How well do first-principles methods describe Nd2SbO2 (I4/mmm)?

### Lattice constant c
| source | value | notes |
|---|---|---|
| PBE | 13.71 Å | calculated |
| experiment | 13.555 Å | single crystal, 293 K, single-crystal X-ray diffraction |

### Lattice constant a
| source | value | notes |
|---|---|---|
| PBE | 3.966 Å | calculated |
| experiment | 3.965 Å | single crystal, 293 K, single-crystal X-ray diffraction |